Calculated properties

1. ordered InP₀.₅Sb₀.₅ in #156: DFT (PBEsol) density of states within about 0.2 eV of the Fermi level 0.058 states/eV per atom, shear modulus (Hill average) 23.11 GPa, Young's modulus (Hill average) 60.25 GPa, elastic constant C11 82.63 GPa, elastic constant C12 38.41 GPa, elastic constant C13 28.86 GPa
2. KYTe₂ in #166: DFT-LDA volume 33 Å³ per atom
3. Ti₂CS MAX phase, under an applied pressure of 10 GPa: DFT (r2SCAN) volume 12 Å³ per atom [lab value: Ti2CS (P63/mmc) at ambient pressure: volume 12.49 Å³/atom (diffraction)]
4. HfWVC₂ in #160: SevenNet-0 (machine-learned potential) volume 12 Å³ per atom
5. wurtzite AlN in P63mc, +1.2% uniaxial strain along [1-100]: DFT (PBEsol) shear modulus (Hill average) 118.6 GPa, Young's modulus (Hill average) 296.3 GPa, energy relative to the unstrained cell 1.459 meV/atom, uniaxial stress, positive in tension 3.787 GPa, Poisson's ratio (Hill average) 0.249 [lab value: unstrained AlN (P63mc): shear modulus 131 GPa, Young's modulus 320 GPa (ceramic, hot isostatically pressed), Poisson's ratio 0.234 (polycrystal, ultrasonic)]
6. TaRuGe in #129: DFT (r2SCAN) resistivity times mean free path, ρλ (in the basal plane) 11.44 10⁻¹⁶ Ω m², resistivity times mean free path, ρλ (along c) 12.61 10⁻¹⁶ Ω m², Poisson's ratio (Hill average) 0.335, longitudinal speed of sound in a polycrystal 4.809 km/s, transverse speed of sound in a polycrystal 2.395 km/s, elastic Debye temperature 318.1 K
7. NbSiC2 in P-4m2: DFT-LDA (remark: doubtful: it includes the strain energy of another functional's geometry) energy of formation 0.2 eV per atom
8. WC-type NbN, uniaxially strained by +2% along [112̄0], zero transverse strain: DFT (PBEsol) density of states within about 0.2 eV of the Fermi level 0.118 states/eV per atom, Drude plasma energy (mean over directions) 1.698 eV, resistivity times mean free path, ρλ (mean over directions) 58.05 10⁻¹⁶ Ω m², energy relative to the unstrained cell 7.831 meV/atom, uniaxial stress, positive in tension 11.40 GPa [lab value: NbN (Fm-3m): plasma energy 9.15 eV (film, Drude-Lorentz fit to a published dielectric function)]
9. Pt₃Ga in #140: DFT (PBE) energy of formation -0.4 eV per atom [lab value: Pt3Ga (Pm-3m): formation enthalpy -165 kJ/mol (powder, direct synthesis calorimetry at 1373 K)]
10. NaNGeO in R3m: MS2 (remark: doubtful: it includes the strain energy of another functional's geometry) energy of formation -0.1 eV per atom
11. HfPtSi in #216: DFT-LDA volume 18 Å³ per atom [lab value: HfPtSi (Pnma): volume 15.91 Å³/atom (diffraction)]
12. antifluorite Rb₂Se, (001) biaxial strain, ε_∥ = +1.5%, ε_⊥ = 0: DFT (PBEsol) energy relative to the unstrained cell 1.770 meV/atom, mean in-plane stress, positive in tension 0.519 GPa
13. ZnO: DFT-LDA mean electron mass 0.17 electron masses [lab value: electron mass 0.27 m_e (wurtzite)]
14. rutile OsO₂, ε_biax = +1% in the (001) plane: PET-OMAD-S (machine-learned potential) energy relative to the unstrained cell 2.698 meV/atom, mean in-plane stress, positive in tension 3.970 GPa
15. α-YC₂, -1% uniaxial deformation along [001]: PET-OMat-S (machine-learned potential) (remark: without LO-TO splitting) top optical phonon 1655 cm⁻¹
16. cristobalite-type BAsO4 in I-4, at 3 GPa: DFT (PBEsol) theoretical band gap 4.4 eV
17. InAl2P2As in I-4m2: GFN1-xTB (tight binding) lowest optical phonon at the zone centre (negative if imaginary) 58.73 cm⁻¹
18. B1 NbC: DFT (PBEsol) volume 11 Å³ per atom [lab value: volume 11.16 Å³/atom (diffraction)]
19. anatase (TiO₂), under an applied pressure of 4.5 GPa: HSEsol theoretical band gap 3.5 eV [lab value: TiO2 (anatase, I41/amd) at ambient pressure: band gap 3.15 eV]
20. NbW in #221: revPBE volume 17 Å³ per atom
21. Ga4Sb3P in P-43m: DFT-LDA volume 26 Å³ per atom
22. Li5Mg3 in Cmmm: DFT (PBEsol) bulk modulus 23 GPa
23. InBN2 in P-4m2: DFT (PBEsol) (remark: doubtful) static permittivity 18
24. HfC₂ in #191: DFT (r2SCAN) density 11.68 g/cm³, mean distance to the nearest neighbour 2.060 Å, lattice constant a 3.228 Å, lattice constant c 3.192 Å, mean distance from the C site to its 3 nearest neighbours 1.864 Å